Calculated properties

TiZnGe (space group P-6m2)
functional: HSE06
remark: doubtful: it relaxed to a cell whose proportions differ from the given one's by over 8%; without LO-TO splitting
maximum zone-center phonon frequency (no LO-TO splitting): 218 cm⁻¹

Cu2SiS3 (space group Imm2, no. 44)
functional: PET-OMat-S (machine-learned potential)
remark: without LO-TO splitting
maximum zone-center phonon frequency (no LO-TO splitting): 534 cm⁻¹

HfTa2Pt2S10 (space group C2/m, no. 12), +1.5% biaxial strain parallel to (100)
functional: rVV10
remark: without LO-TO splitting
maximum zone-center phonon frequency (no LO-TO splitting): 353 cm⁻¹

VHfNbC3 (space group P-3m1, no. 164)
functional: PET-OMAD-S (machine-learned potential)
remark: without LO-TO splitting
maximum zone-center phonon frequency (no LO-TO splitting): 694 cm⁻¹

InAsS (space group P21/m, no. 11)
functional: r²SCAN
remark: without LO-TO splitting
maximum zone-center phonon frequency (no LO-TO splitting): 295 cm⁻¹

HfZrZnIn (space group I4/mmm, no. 139), under 10 GPa pressure
functional: HSE06
remark: without LO-TO splitting
maximum zone-center phonon frequency (no LO-TO splitting): 234 cm⁻¹

hafnium silicate (space group I41/amd, no. 141), -1% biaxial strain parallel to (110)
functional: SevenNet-l3i5 (machine-learned potential)
remark: without LO-TO splitting
maximum zone-center phonon frequency (no LO-TO splitting): 980 cm⁻¹
experiment: unstrained HfSiO4 (I41/amd): highest zone-centre phonon = 1022 cm⁻¹ (powder, Raman spectroscopy)

infinite-layer CaCuO2, uniaxial strain ∥ [100]: +1%
functional: HSE06
remark: without LO-TO splitting
maximum zone-center phonon frequency (no LO-TO splitting): 613 cm⁻¹
experiment: CaCuO2 (infinite-layer, P4/mmm): highest zone-centre phonon = 573 cm⁻¹ (film, 300 K, infrared reflectivity)